Computed values

Al2SnO5 in P-1, triclinic by DD-RSH-CAM with spin-orbit coupling → calculated energy band gap 5.98 eV
Mg3V4(PO4)6 in P-1 by r2SCAN+U → E_f -2.71 eV atom⁻¹
Mg7In5(041) surface in Cmmm, orthorhombic by r2SCAN → work function Φ 3.72 eV
ordered Mg0.875Hg0.0625Cd0.0625O in P4/mmm, tetragonal by HSE06 → E_f -2.44 eV atom⁻¹
Tb7MnBr12(3-1-21) surface in R-3, rhombohedral by r2SCAN (remark: perhaps lowered by a distortion) → surface energy γ 0.28 J/m^2
CaAuGa in Pnma, orthorhombic by r2SCAN+rVV10 → cell volume per atom 20.9 Å3/atom [experiment: volume 21.31 Å³/atom (diffraction)]
Ca2LaSbO6 in P2_1/c, monoclinic by r2SCAN → modulus of rigidity (G) 62 GPa, modulus of elasticity 160 GPa
γ-selenious anhydride by HSE06+D3 → calculated lowest direct bandgap 5.50 eV, mass per unit volume 4.38 g/cm³, energy relative to competing phases 9 meV atom⁻¹ [experiment: SeO2 (selenolite, P42/mbc): density 4.16 g/cm³ (calculated from X-ray cell)]
CaBeSi2As4 in I-4 by perturbation theory (r2SCAN) → optical dielectric constant (AMSET input) 9.8
Na2GeP2 in Ibam, orthorhombic by HSE06 → calculated lowest direct bandgap 1.71 eV
Ca2PbSnTe4 in R-3m, temperature: 300 by r2SCAN+rVV10 → lattice thermal conductivity κ_L in the c direction at 300 K from the phonon BTE with the r2SCAN functional 1.52 W m-1 K-1
Pr2InN(150) surface in Cmcm, orthorhombic by r2SCAN → surface energy γ 0.84 J/m^2
Fe4(PO4)3 in Cc, temperature: 300 by Boltzmann equation in PET-OMat, on a structure that the potential relaxed and DFT didn't (remark: without scattering by spins) → average lattice thermal conductivity at 300 K from the Boltzmann transport equation with a machine-learned potential 2.01 W m-1 K-1, κ_L along the highest-κ_L direction (BTE, MLIP, 300 K) 2.34 W m-1 K-1, min. principal κ_L (300 K, BTE, MLIP) 1.59 W m-1 K-1, lattice thermal conductivity anisotropy ratio κ_max/κ_min at 300 K (BTE, machine-learned potential) 1.47, MLIP-BTE average κ_lat at 300 K with no isotope scattering 2.01 W m-1 K-1, lattice thermal conductivity κ_a at 300 K (Boltzmann transport, ML potential) 2.19 W m-1 K-1
RbSrNb2O6 in P4/mmm, tetragonal by r2SCAN+rVV10, from the optical spectrum → free-carrier plasma frequency ω_p 3.83 eV
ZrTi2O in Cmmm, orthorhombic by r2SCAN → electrical resistivity due to phonon scattering at 300 K in the direction of highest conductivity, calculated with r²SCAN 20.73 μΩ·cm
SbSiSe in Pnna, orthorhombic by AMSET (on r2SCAN's bands) → electron mobility (μ_e) in the PD 15.2 cm2/V·s, hole mobility in the photodiode 12.5 cm2/V·s